Computed values

We ran Stillinger-Weber (force field) on Cd2Zn4STe2Se3 (#8) (-1% biaxial strain in the (001) plane) and found that its volume is 25.5 Å³ per atom. We ran vdW-DF-C09 on Pt5CuP (#123) (+1.5% biaxial strain in the (001) plane) and found that its volume is 15.0 Å³ per atom. When MgHfRh4Zn2 (P4/mmm) is calculated with r2SCAN meta-GGA, the volume is 14.5 Å³ per atom. We ran HISS on EuMgAl3 (#119) and found that its volume is 22.9 Å³ per atom. When MnF3 (#221) (spins alternating (111) planes) is calculated with DFT (PBEsol), the volume is 14.1 Å³ per atom. In the lab, MnF3 (C2/c) shows a volume of 12.55 Å³/atom (diffraction). When Hf3MoC3N (Amm2) is calculated with PET-MAD-S 1.6 (machine-learned potential), the volume is 11.7 Å³ per atom. When IrPt2Al4 (#12) is calculated with SevenNet-0 (machine-learned potential), the volume is 15.8 Å³ per atom. When Sr3SiO (#74) (-0.5% biaxial strain in the (100) plane) is calculated with DFT (PBEsol), the volume is 24.6 Å³ per atom. Experiment gives unstrained Sr3SiO (Pnma) a volume of 25.54 Å³/atom (diffraction). When cubic perovskite SrNbO3 (Pm-3m) is calculated with TM, the volume is 13.2 Å³ per atom. In experiments on SrNbO3 (Pnma), the volume is 13.07 Å³/atom (diffraction). When NbV4Au5 (#123) is calculated with BEEF-vdW, the volume is 16.2 Å³ per atom. We ran r2SCAN meta-GGA on AuGa (#62) and found that its volume is 17.7 Å³ per atom. Experiment gives AuGa (Pnma) a volume of 17.14 Å³/atom (diffraction). We ran SCAN on Pb3SnSe3Te (#38) and found that its volume is 29.8 Å³ per atom. We ran PET-MAD-S 1.6 (machine-learned potential) on Ag2CuAsSe4 (#42) and found that its volume is 24.4 Å³ per atom. When ordered Al0.5Ga0.5B2 (#71) is calculated with r2SCAN meta-GGA, the volume is 8.9 Å³ per atom. We ran r2SCAN meta-GGA on Ni5Ag3In4 (#156) (+1.5% uniaxial strain along [11-20]) and found that its volume is 15.5 Å³ per atom. We ran r²SCAN+rVV10 on CoAu5 (P4/mmm) (+0.75% biaxial strain in the (001) plane) and found that its volume is 16.5 Å³ per atom. We ran HSE06 hybrid DFT on Tl4F3Br (#47) and found that its volume is 27.1 Å³ per atom. We ran HSE06+D3 on H3PO4 (#8) and found that its volume is 9.5 Å³ per atom. In the lab, H3PO4 (P212121) shows a volume of 8.20 Å³/atom (295 K, diffraction). We ran vdW-DF-cx on ZrIr2Au (#123) and found that its volume is 16.1 Å³ per atom. When In2AlN2As (#156) is calculated with DFT (PBEsol), the volume is 17.4 Å³ per atom. When ordered Ta0.2Nb0.8Mo (#123) is calculated with DFT-LDA, the volume is 16.1 Å³ per atom. We ran r²SCAN+rVV10 on LaTiNi (#62) and found that its volume is 20.2 Å³ per atom. We ran r2SCAN meta-GGA on SiC2N4 (#224) and found that its volume is 20.9 Å³ per atom. When CrPt6Sn (#123) is calculated with DFT (PBEsol), the volume is 15.2 Å³ per atom.